Computed values

Crystal & Symmetry & System & Functional & Volume [Å^3/atom] & experimental value \\
\hline
Mg4TaN4 & P21/c & - & r2SCAN & 12.0 & - \\
Li$_7$O$_3$ & R$\bar{3}$, No. 148 & - & r2SCAN & 8.7 & - \\
CuLiTe & P4/nmm, No. 129 & - & r2SCAN+rVV10 & 18.9 & - \\
Mo$_6$CoSe$_8$ & R$\bar{3}$, No. 148 & - & r2SCAN & 20.2 & - \\
IrY$_2$Se$_5$ & P$\bar{1}$, No. 2 & no spin & r2SCAN+rVV10 & 22.1 & - \\
CrVNb$_2$As$_4$ & P2/m, No. 10 & - & r2SCAN & 17.3 & - \\
Rb3SeS2 & Pbam & - & r2SCAN+rVV10 & 29.8 & - \\
NiCu$_3$O$_4$ & P$\bar{1}$, No. 2 & - & r2SCAN+U & 10.1 & - \\
Cr$_3$CoTe$_6$ & P$\bar{3}$1m, No. 162 & - & r2SCAN & 24.6 & - \\
ZrO2 & C2/m & - & r2SCAN & 14.8 & ZrO2 (P21/c): volume 11.74 Å³/atom (diffraction) \\
MgSe & I4/mcm, No. 140 & - & r2SCAN & 27.5 & - \\
UBi$_2$O$_6$ & P$\bar{3}$m1, No. 164 & - & r2SCANh & 13.8 & - \\
LuInGa2O6 & Pbca & - & r2SCAN & 13.0 & - \\
Hf$_2$NiGeTe$_5$ & Cmcm, No. 63 & - & r2SCAN+rVV10 & 27.1 & - \\
SiO$_2$ & Ia$\bar{3}$d, No. 230 & - & HSE06 & 14.5 & SiO2 (P3121): volume 12.62 Å³/atom (diffraction) \\
Cr$_2$GeN & Cmcm, No. 63 & - & r2SCAN & 11.7 & - \\